Crystal; Symmetry; Case; Theory; Remark; Result; experiment
TiSi₂O₆; C2/c, monoclinic; -; DFT-r2SCAN; -; bulk modulus 114 GPa; -
IrNiSi; Pnma, orthorhombic; -; DFT-r2SCAN; -; volume 12 Å³ per atom; -
CuAsTe (312) surface; Pnma, orthorhombic; -; r²SCAN+rVV10; -; work function 5.1 eV; -
G-phase Ni₁₆Sc₆Ge₇; -; -; DFT-r2SCAN; -; formation energy -0.6 eV per atom; -
InAlS3; P61; (10-10) surface; r²SCAN+rVV10; -; surface energy 0.7 J/m²; -
Al₄Mg₂Si₅O₁₈; Cccm, orthorhombic; -; DFT-r2SCAN; -; volume 13 Å³ per atom; volume 13.36 Å³/atom (diffraction)
face-centered cubic Pr; -; -; r²SCAN+rVV10; -; volume 36 Å³ per atom; volume 34.37 Å³/atom (diffraction)
SnCdAsP; I2₁2₁2₁, orthorhombic; temperature: 300, mass of: Sn, mass: 72.6; Boltzmann equation in r²SCAN, with Sn's mass set to 72.6; -; "mean lattice thermal conductivity at 300 K by the Boltzmann equation in r2SCAN, with one element's mass changed 8.24 W/(m K); lattice thermal conductivity in its best direction at 300 K by the Boltzmann equation in r2SCAN, with one element's mass changed 8.43 W/(m K); lattice thermal conductivity in its worst direction at 300 K by the Boltzmann equation in r2SCAN, with one element's mass changed 8.05 W/(m K); ratio of the best direction's lattice thermal conductivity to the worst's at 300 K by the Boltzmann equation in r2SCAN, with one element's mass changed 1.05; mean lattice thermal conductivity with one isotope of each element at 300 K by the Boltzmann equation in r2SCAN, with one element's mass changed 8.37 W/(m K); mean width of the phonons, as a share of their frequency, at 300 K by the Boltzmann equation in r2SCAN, with one element's mass changed 1.11 %"; -
NbKS₅; P2₁/c, monoclinic; -; HSE06, on the structure from r²SCANh; -; electronic permittivity in HSE06 5.32; -
Sc₂GeS; I4₁/amd, tetragonal; -; DFT-HSE06; -; "density 4.17 g/cm³; energy above competing phases 1 meV/atom"; -
CaRhAl; Pnma; -; DFT-r2SCAN; -; magnetic moment 0.0 μB per atom; -
marcasite RuP₂; -; -; DFT-HSE06; -; magnetic moment 0.0 μB per atom; -
ordered Mg₀.₇₅Cd₀.₂₅Se; P4̄3m, cubic; bands: hse06, direction: fastest, kelvin: 300, field: 100, length: 50, screening: 0.131; ensemble Monte Carlo (on r²SCAN's valleys corrected by HSE06, with an input set by hand); with an input chosen by hand; "maximum drift velocity of electrons 1.80 10⁷ cm/s; field at which electrons reach 90% of their maximum velocity 96 kV/cm; field at the electrons' peak velocity 120 kV/cm; fall of the electrons' velocity between the field of its maximum and twice that field 30 %; drift velocity of electrons at 100 kV/cm 1.67 10⁷ cm/s; mean energy of electrons at 100 kV/cm 0.225 eV"; -
Zr₂O₉As₂; C2/m, monoclinic; -; DFT-r2SCAN; -; volume 14 Å³ per atom; -
Bi₂Pb₅Te₈; P3̄m1, trigonal; -; r²SCAN+rVV10; -; "density 7.96 g/cm³; energy above competing phases 4 meV/atom; cohesive energy 3.12 eV/atom"; -
Al₁₂Mg₁₆Th; I4̄3m, cubic; -; the Boltzmann equation for a metal (on r²SCAN's electron-phonon coupling, with PBEsol's spin-orbit correction); -; "mean free path of electrons at 300 K in r2SCAN, with any correction for spin-orbit coupling 7.8 nm; phonon-limited resistivity at 300 K 31.18 μΩ cm; resistivity at 300 K of a square wire 8 nm wide in r2SCAN, with any correction for spin-orbit coupling 53.4 μΩ cm; Drude lifetime of the electrons at 300 K in r2SCAN, with any correction for spin-orbit coupling 10.5 fs; ratio of the highest to the lowest resistivity by direction in r2SCAN, with any correction for spin-orbit coupling 1.00; phonon-limited resistivity at 300 K along the best direction in r2SCAN, with any correction for spin-orbit coupling 31.18 μΩ cm"; -